Computed values

GaAgS2 (No. 156); PBE+D3(BJ); density of states within about 0.2 eV of the Fermi level 0.691 states/eV per atom
4H-C; DFT (PBEsol); theoretical smallest direct gap 5.233 eV [experiment: C (diamond, Fd-3m): smallest direct gap = 7.3 eV (298 K)]
CaH2O2, 2D form; MS2; theoretical band gap 4.2 eV
MoTe2, 2D form; revPBE; theoretical smallest direct gap 1.083 eV
Mo3ZrN4 (No. 10); SCAN; density of states within about 0.2 eV of the Fermi level 0.447 states/eV per atom
TiZrO4 (No. 119), ε_biax = -3% in the (001) plane; DFT (PBE) (remark: without LO-TO splitting); highest zone-center phonon 699 cm-1 [experiment: unstrained TiZrO4 (alloy, Pbcn): highest zone-centre phonon = 799 cm⁻¹ (Raman spectroscopy)]
chalcopyrite InCuS2 (No. 122), under uniaxial strain of +0.75% in the [110] direction; DFT (PBEsol); volume 21 Å³/atom [experiment: unstrained InCuS2 (I-42d): volume = 21.04 Å³/atom (diffraction)]
InSc2YN4 (No. 47); DFT (PBEsol); theoretical smallest direct gap 0.674 eV
NiTiSi2 (No. 123), ε_biax = +1.5% in the (001) plane; DFT (PBE); density of states within about 0.2 eV of the Fermi level 0.482 states/eV per atom; energy relative to the unstrained cell 4.336 meV/atom; mean in-plane stress, positive in tension 3.662 GPa
MgAl (R-3m), +1.5% uniaxial strain along [1-100]; DFT (PBEsol); volume 19 Å³/atom
SiGe3 (No. 115); HSE06 hybrid DFT; theoretical smallest direct gap 1.183 eV
As6SSe4Te4, 2D form; LAK; theoretical band gap 1.2 eV
Fe2Dy5B7 (No. 65); DFT (PBE); volume 15 Å³/atom
LaCN2Cl (No. 11), biaxially strained by +4.5% in the (001) plane, cell otherwise fixed; DFT (PBEsol); energy relative to the unstrained cell 40.00 meV/atom; mean in-plane stress, positive in tension 8.226 GPa
GeI2, sheet; revPBE (remark: without LO-TO splitting); highest zone-center phonon 171 cm-1
VTaO5 (No. 12), ε_biax = -1% in the (001) plane; DFT (PBE); longest distance from Ta to its first shell of neighbours 2.176 Å; strain normal to the (001) plane 1.463 %